Computed values

According to HSE06+D3, rhombohedral C5N4 [R3c, no. 161] (+1% equibiaxial strain in (11-20)) has an average volume per atom of 15.3 Å^3/atom.
According to rVV10, C12H10CuN12 [P-1] (+1.5% biaxial strain in the (001) plane) has an average volume per atom of 10.7 Å^3/atom. Experiment gives unstrained C12H10CuN12 (P-1) a volume of 10.92 Å³/atom (293 K, diffraction).
At the r²SCAN+rVV10 level, triclinic FeGe2F6 [P-1, no. 2] (-2% equibiaxial strain in (001)) shows an average volume per atom of 14.6 Å^3/atom.
According to r2SCAN meta-GGA, monoclinic Ge3Sn4 [C2/m, no. 12] has an average volume per atom of 25.0 Å^3/atom.
At the r²SCAN+D3(BJ) level, monoclinic C11H7N [P21, no. 4] (remark: doubtful: the cell isn't fully relaxed) shows an average volume per atom of 9.8 Å^3/atom. Measurements on C11H7N (P21) find a volume of 10.20 Å³/atom (100 K, diffraction).
At the HSE06 hybrid DFT level, tetragonal AuAg4Zn4 intermetallic [I4/mmm, no. 139] shows an average volume per atom of 16.3 Å^3/atom.
At the r²SCAN+rVV10 level, rhombohedral titanium cobalt nickel silicide Ti2CoNiSi2 [R3m, no. 160] (+3% equibiaxial strain in (0001)) shows an average volume per atom of 14.8 Å^3/atom.
According to rMS-RPBEl, IrSi [Pm-3m] has an average volume per atom of 13.2 Å^3/atom. In experiments on IrSi (Pnma), the volume is 13.99 Å³/atom (diffraction).
According to HSE06 hybrid DFT, tetragonal LaVO4 [I41/amd] (+0.75% biaxial strain in the (001) plane) has an average volume per atom of 15.3 Å^3/atom. In the lab, unstrained LaVO4 (P21/c) shows a volume of 13.91 Å³/atom (diffraction).
According to SevenNet-l3i5 (machine-learned potential), tetragonal Ru2PtAl3 intermetallic [P4/mmm, no. 123] (pressure: 5 GPa) has an average volume per atom of 13.5 Å^3/atom.
According to PET-OMat-S (machine-learned potential), NpTe [Fm-3m] has an average volume per atom of 30.2 Å^3/atom.
At the r2SCAN meta-GGA level, rhombohedral MoAl5 intermetallic [R-3c, no. 167] shows an average volume per atom of 15.2 Å^3/atom. Measurements on MoAl5 (R-3c) find a volume of 15.47 Å³/atom (diffraction).
According to r2SCAN meta-GGA, cubic chromium carbide CrC [Fm-3m, no. 225] (-3% equibiaxial strain in (001)) (remark: doubtful) has an average volume per atom of 8.6 Å^3/atom.
At the SevenNet-l3i5+D3(BJ) (machine-learned potential) level, PbCl2-type CdF2 shows an average volume per atom of 12.5 Å^3/atom. Experimentally, CdF2 (Fm-3m) has a volume of 13.03 Å³/atom (diffraction).
At the r²SCAN+rVV10 level, hexagonal manganese zinc germanide Mn6ZnGe [P-6m2, no. 187] shows an average volume per atom of 14.2 Å^3/atom.
According to EAM (force field), ZrTaAg8 [C2/m] has an average volume per atom of 17.8 Å^3/atom.